DFT results

| Formula | Symmetry | Case | Method | Remark | Result | experiment |
|---|---|---|---|---|---|---|
| RhCu$_{4}$Zn$_{5}$ (110) | P4/mmm, tetragonal | t$_{film}$ = 4.2 Å | r2SCAN+SOC | doubtful: it includes the strain energy of another functional's geometry | E$_{surf}$ 1.37 J/m² | - |
| CdIn$_{2}$O$_{4}$ | I4$_{1}$/amd, tetragonal | Te$_{\mathrm{Cd}}$, 1-in-4 replacement | DFT (PBEsol) | - | substitution energy 2.62 eV | - |
| BaTiO$_{3}$ (001) | C2/c, monoclinic | t$_{film}$ = 11.9 Å | r2SCAN meta-GGA | - | E$_{vac}$ − E$_{VBM}$ 5.76 eV | - |
| Y$_{3}$Ag$_{8}$ | C2/m, monoclinic | - | HSE06 hybrid DFT | - | average DOS within approximately ±0.4 eV of the Fermi level 0.392 states/eV per atom | - |
| NiCuZnAl | P4mm, tetragonal | Sn$_{\mathrm{Al}}$, 1-in-8 replacement | DFT-LDA | doubtful: it includes the strain energy of another functional's geometry | substitution energy 1.41 eV | - |
| PbMn$_{2}$Br$_{6}$ | C2/m, monoclinic | - | rVV10 | doubtful | hole conductivity effective mass (directional harmonic mean) 1.352 m_e | - |
| orthorhombic KCNS | - | neutral v$_{\mathrm{S}}$, vs. pure elements, 32 atoms/cell | r2SCAN meta-GGA | - | defect formation energy 1.41 eV | - |
| ordered Sn$_{0.5}$Ge$_{0.5}$Se$_{2}$ | Pc, monoclinic | - | HSE06 hybrid DFT | - | lattice parameter a 6.571 Å; unit cell dimension b 8.711 Å; cell length c 6.570 Å | - |
| Ti3W4 | R-3m | (0001) surface, 6.3 Å film | HSE12s | - | theoretical energy gap 0.00 eV | - |
| GeS$_{2}$ | P4$_{2}$/nmc, tetragonal | Rh$_{\mathrm{Ge}}$, 1-in-8 replacement | rVV10 | doubtful | net μ$_{spin}$ per cell 0.107 μ_B; maximum site-projected spin moment 0.025 μ_B | - |
| Ca4O3F2 | C2/m | S substituting for O (6-fold site), 1 in 9 | HSE06 hybrid DFT | - | lattice parameter a 11.74 Å; unit cell dimension b 3.419 Å; cell length c 8.715 Å; mean distance between the dopant and its 6 nearest neighbours 2.652 Å; change in cell volume per atom 4.972 % | - |
| ordered Cd$_{0.25}$Hg$_{0.25}$Zn$_{0.5}$Se | Pm, monoclinic | - | WC | doubtful: it includes the strain energy of another functional's geometry | heat of formation -0.52 eV/atom | - |
| rubidium potassium bromide (RbK2Br3) | P-3m1 | - | DFT-LDA | - | hole conductivity effective mass (directional harmonic mean) 1.058 m_e | - |
| CsAuC2 | P4/mmm | (110) surface, 16.7 Å film | r2SCAN meta-GGA | - | electron affinity χ 2.66 eV | - |
| Ti$_{4}$TaN$_{4}$ | I4/m, tetragonal | neutral v$_{\mathrm{N}}$, supercell of 36 atoms | r2SCAN meta-GGA | - | mean outward relaxation of the nearest neighbours around the defect 0.044 Å; largest atomic shift in the host crystal 0.103 Å | - |
| MgRh$_{3}$In$_{2}$ (10$\bar{1}$0) | P$\bar{3}$m1, trigonal | t$_{film}$ = 3.9 Å | HSE06 hybrid DFT | - | average DOS within approximately ±0.2 eV of the Fermi level 0.541 states/eV per atom | - |
| Ca$_{3}$Ni$_{7}$B$_{2}$ | C2/m, monoclinic | Fe$_{\mathrm{Ni}}$ (12-fold site), 1-in-21 replacement | MACE-MPA-0 (machine-learned potential) | - | substitution energy 0.76 eV | - |
| MgMnRhPt (110) | F$\bar{4}$3m, cubic | t$_{film}$ = 4.3 Å | HSE06 hybrid DFT | - | net spin moment 1.27 μ_B/atom | - |
| LiZnCl$_{3}$ | C2/m, monoclinic | neutral Xe$_{\mathrm{i}}$, supercell of 30 atoms | HSEsol | - | theoretical widest gap in the density of states around E$_{F}$ 5.164 eV; theoretical energy gap between occupied and unoccupied states 5.164 eV | - |
| ZrCuGe$_{2}$ | P4/nmm, tetragonal | Si$_{\mathrm{Ge}}$ (4-fold site), 1-in-16 replacement | DFT (PBEsol) | - | substitution energy -0.12 eV | - |
| Cd2ZnSeTe2 | P3m1 | Cl substituting for Se (next to 3 Cd and 1 Zn), 1 in 6 | r2SCAN+D3(BJ)-ATM | doubtful: the moment doesn't fit the electron count, so bands are partly filled on this k-mesh | net μ$_{spin}$ per cell 0.555 μ_B; maximum site-projected spin moment 0.024 μ_B | - |
| Nb$_{2}$Pd$_{9}$Bi | P4/mmm, tetragonal | W$_{\mathrm{Nb}}$, 1-in-4 replacement | r2SCAN meta-GGA | - | lattice parameter a 3.967 Å; cell length c 12.21 Å; mean distance between the dopant and its 12 nearest neighbours 2.761 Å; change in cell volume per atom -0.303 % | - |
| InBiO$_{2}$ (10$\bar{1}$0) | P6$_{3}$/mmc, hexagonal | t$_{film}$ = 14.5 Å | HISS | - | average DOS within approximately ±0.2 eV of the Fermi level 0.118 states/eV per atom | - |
| MoCo8 | I4/mmm | (110) surface, 15.8 Å film | DFT (PBEsol) | - | net spin moment 1.05 μ_B/atom | - |
| La3Pd4 | R-3 | - | DFT (PBEsol) | - | average DOS within approximately ±0.4 eV of the Fermi level 0.597 states/eV per atom | - |
| LaScO$_{3}$ | R$\bar{3}$c, rhombohedral | - | DFT (PBEsol) | - | volume 13.1 A^3/atom | LaScO3 (Pnma): volume = 13.31 Å³/atom (diffraction) |
| Al$_{7}$As$_{4}$Sb$_{3}$ | Cm, monoclinic | neutral As$_{\mathrm{Sb}}$ (site 3 of 3), vs. pure elements, 28 atoms/cell | optB88-vdW | doubtful: it includes the strain energy of another functional's geometry | defect formation energy -0.79 eV | - |
| CaFeNiSi$_{2}$ (100) | I$\bar{4}$m2, tetragonal | t$_{film}$ = 11.6 Å | HSE06 hybrid DFT | - | theoretical energy gap 0.00 eV | - |
| PbZrO$_{3}$ | Imma, orthorhombic | neutral O$_{\mathrm{i}}$, vs. pure elements, 30 atoms/cell | optB86b-vdW | doubtful: it includes the strain energy of another functional's geometry | defect formation energy 2.50 eV | - |
| Au$_{2}$Cu$_{3}$InSn$_{6}$ | Cm, monoclinic | - | HSEsol | - | average DOS within approximately ±0.4 eV of the Fermi level 0.298 states/eV per atom | - |
| La$_{2}$AuGe | P4/mmm, tetragonal | Pt$_{\mathrm{Au}}$, 1-in-8 replacement | SevenNet-l3i5 (machine-learned potential) | - | substitution energy -0.58 eV | - |
| Ge$_{3}$Te$_{4}$ | R$\bar{3}$m, rhombohedral | Co$_{\mathrm{Ge}}$ (site 1 of 2), 1-in-12 replacement | r2SCAN+rVV10 | doubtful: the k-mesh, or the interpolation on it, may be too coarse | change in cell volume per atom 0.181 % | - |